{"formula": "rutile vanadium dioxide", "case": "-2.25% uniaxial deformation along [110]", "xc": "HSE12", "maximum site-projected spin moment [μ_B]": 0.888}
{"formula": "inverse Heusler Mn2CoAl", "sg": "F-43m, cubic", "case": "+1.8% shear, axes [110] and [001]", "xc": "GGA-PBEsol", "remark": "doubtful", "maximum site-projected spin moment [μ_B]": 2.364, "strain energy [meV atom⁻¹]": 1.793, "shearing stress (τ) [GPa]": 2.847}
{"formula": "O", "sg": "P41212", "case": "at 6 GPa", "xc": "PBEsol+D3", "maximum site-projected spin moment [μ_B]": 0.972}
{"formula": "Ni1 O6 Sc2 V1", "sg": "P21/c, monoclinic", "xc": "HSE", "maximum site-projected spin moment [μ_B]": 1.698}
{"formula": "Fe1 Hf1 O9 Ru1 Sr3", "sg": "P3m1, trigonal", "xc": "HSE", "maximum site-projected spin moment [μ_B]": 1.989}
{"formula": "Ge1 Pr1 Ti1", "sg": "P4/nmm, tetragonal", "case": "under biaxial strain of +0.8% in the (100) plane", "xc": "r²SCAN", "maximum site-projected spin moment [μ_B]": 2.151}
{"formula": "MgV2O5", "sg": "Cmcm", "case": "at 6 GPa", "xc": "r²SCAN", "maximum site-projected spin moment [μ_B]": 1.016}
{"formula": "F6 N1 O2 Pt1", "sg": "Cmmm, orthorhombic", "case": "-1.6% uniaxial deformation along [010]", "xc": "HSE06+D3(BJ)", "maximum site-projected spin moment [μ_B]": 0.570}
{"formula": "Cl1 Fe1 Mo1 O4", "sg": "P4/nmm, tetragonal", "xc": "rev-vdW-DF2+U", "maximum site-projected spin moment [μ_B]": 4.222}
{"formula": "Bi1 Mn1 Rb1", "sg": "P4/nmm, tetragonal", "xc": "rev-vdW-DF2+SOC", "maximum site-projected spin moment [μ_B]": 3.888, "max. abs. orbital moment on a single atom [μ_B]": 0.115, "lab value": "ordered moment = 4.24 μB (powder, for Mn, 4.2 K, neutron diffraction)"}
{"formula": "Ba1 Co1 O2", "sg": "Cmme, orthorhombic", "xc": "r²SCAN", "maximum site-projected spin moment [μ_B]": 2.493}
{"formula": "Cl6 Mg2 Mn1", "sg": "C2/m, monoclinic", "case": "spins antiparallel between neighbouring (110) planes", "xc": "r²SCAN+rVV10", "maximum site-projected spin moment [μ_B]": 4.514, "energy referenced to the solution from a ferromagnetic initial guess [meV per Mn atom]": -2.08}
{"formula": "FeOCl", "sg": "P2/c", "case": "on the lattice of FeOBr", "xc": "BEEF-vdW", "maximum site-projected spin moment [μ_B]": 3.743}
{"formula": "Gd2CN2O2", "sg": "P-3m1", "case": "-0.8% biaxial strain in the (0001) plane", "xc": "GGA-PBEsol", "maximum site-projected spin moment [μ_B]": 6.779, "strain energy [meV atom⁻¹]": 1.317, "half-trace of the in-plane stress tensor (compression negative) [GPa]": -1.692}
{"formula": "Ba2 La1 O6 Ru1", "sg": "R-3, rhombohedral", "xc": "HSE", "maximum site-projected spin moment [μ_B]": 2.196, "lab value": "Ba2 La1 O6 Ru1 (P-1): ordered moment = 1.96 μB (powder, for Ru, neutron diffraction)"}
{"formula": "Cu1 Ni1 O7 V2", "sg": "C2, monoclinic", "xc": "PBE+U", "maximum site-projected spin moment [μ_B]": 1.790}
{"formula": "Fe4 Pt1", "sg": "I4/m, tetragonal", "case": "spiral magnetic structure, 120° turn angle", "xc": "AM05", "maximum site-projected spin moment [μ_B]": 2.234, "energy relative to the FM-initialized state [meV per Fe atom]": 269.4}
{"formula": "B8 Mn1 V5", "sg": "C2, monoclinic", "case": "ε_biax = -1.5% in the (100) plane, all other strains zero", "xc": "GGA-PBEsol", "remark": "doubtful", "maximum site-projected spin moment [μ_B]": 0.000}
{"formula": "Ba1 Gd1 I1 O6", "sg": "P312, trigonal", "xc": "r²SCAN", "maximum site-projected spin moment [μ_B]": 6.745}
{"formula": "Ge1 I4 Mn1", "sg": "C2/m, monoclinic", "xc": "HSE", "maximum site-projected spin moment [μ_B]": 4.695}
{"formula": "FeGaI6", "sg": "Cm", "case": "at 2 GPa", "xc": "rev-vdW-DF2", "maximum site-projected spin moment [μ_B]": 3.418}
{"formula": "Ga2 Mn1 O8 Sb1", "sg": "Cmmm, orthorhombic", "case": "5 GPa", "xc": "HSEsol", "maximum site-projected spin moment [μ_B]": 2.601}
{"formula": "CoB2O4 (cobalt metaborate)", "sg": "C2/c, monoclinic", "case": "UUDD spin arrangement", "xc": "PBEsol+U", "maximum site-projected spin moment [μ_B]": 2.685}
{"formula": "VOF2 (vanadyl difluoride)", "sg": "Imm2, orthorhombic", "case": "spiral magnetic structure, 90° turn angle", "xc": "HSE06+D3(BJ)", "maximum site-projected spin moment [μ_B]": 1.098, "energy with respect to the calculation started from parallel spins [meV per V atom]": -0.206}
{"formula": "Hf1 Se2 Te2 V1", "sg": "P3m1, trigonal", "case": "1.5 GPa", "xc": "HSE", "maximum site-projected spin moment [μ_B]": 1.841}
{"formula": "F6 Mn1 Tl1", "sg": "R-3, rhombohedral", "xc": "HSE", "maximum site-projected spin moment [μ_B]": 3.142}
{"formula": "Mg2MnWO6", "sg": "P21/c", "case": "spins ferromagnetic", "xc": "SCAN", "maximum site-projected spin moment [μ_B]": 4.427}
{"formula": "K2MnF5 (potassium pentafluoromanganate(III))", "sg": "P4/mmm, tetragonal", "xc": "rSCAN", "remark": "not the ground state", "maximum site-projected spin moment [μ_B]": 3.724}
{"formula": "Ba2RuFeO6", "sg": "Fm-3m", "case": "+1.5% uniaxial strain along [111], other dimensions held", "xc": "HSE", "maximum site-projected spin moment [μ_B]": 4.173}
{"formula": "Co1 Mn1 Sn2", "sg": "P6/mmm, hexagonal", "case": "FM configuration", "xc": "GGA-PBEsol", "maximum site-projected spin moment [μ_B]": 2.139, "N(E) within ~0.4 eV of EF [states/eV per atom]": 0.916, "spin polarization near EF [%]": -4.90}
{"formula": "CuAs2O4", "sg": "P42/mbc", "case": "-0.75% biaxial strain in the (110) plane", "xc": "rev-vdW-DF2", "maximum site-projected spin moment [μ_B]": 0.607, "strain energy [meV atom⁻¹]": 0.750, "half-trace of the in-plane stress tensor (compression negative) [GPa]": -0.863}
{"formula": "AgCrP2S6 (silver chromium thiophosphate)", "sg": "P2/c, monoclinic", "case": "uniaxial [001] strain of +2.4%, laterally clamped", "xc": "rev-vdW-DF2", "remark": "not the ground state", "maximum site-projected spin moment [μ_B]": 2.829, "strain energy [meV atom⁻¹]": 3.413, "uniaxial stress σ (positive in tension) [GPa]": 2.365}